Simulation summary

compound, symmetry, system, theory, atomic volume [Å3/atom], experimental value
InGa2AlO6, R3, -3% uniaxial strain along [1-100], MACE-MPA-0 (machine-learned potential), 10.3, -
LaNi2As2, P4/nmm, -, DFT (PBE), 17.3, -
ordered Ga0.5Al0.5P, Cm, "ε_[010] = -2.25%, uniaxial", GFN1-xTB (tight binding), 21.7, -
RuSe2, Pnnm, -, DFT (PBEsol), 18.0, RuSe2 (Pa-3): volume 17.41 Å³/atom (diffraction)
Li4AgCl5, Immm, -, PW91, 18.3, -
In2Sn2O7, Fd-3m, -, PBE+SOC, 12.7, -
ordered Sn0.25Si0.75, R3m, -, GFN1-xTB (tight binding), 24.1, -
NaH, Fm-3m, "ε_[001] = +2.4%, uniaxial", DFT (PBEsol), 14.0, unstrained NaH (Fm-3m): volume 14.53 Å³/atom (diffraction)
α-Si3N4, -, "(0001) biaxial strain, ε = -0.75%", DFT (PBEsol), 10.4, unstrained Si3N4 (P31c): volume 10.49 Å³/atom (diffraction)
ordered Sn0.125Si0.875, P-43m, -, DFT-LDA, 21.4, -
GaTa, P63/mmc, -, DFT (PBE), 22.6, -
ordered Sc0.5Ga0.5N, P-4m2, -, DFT (PBE), 13.2, -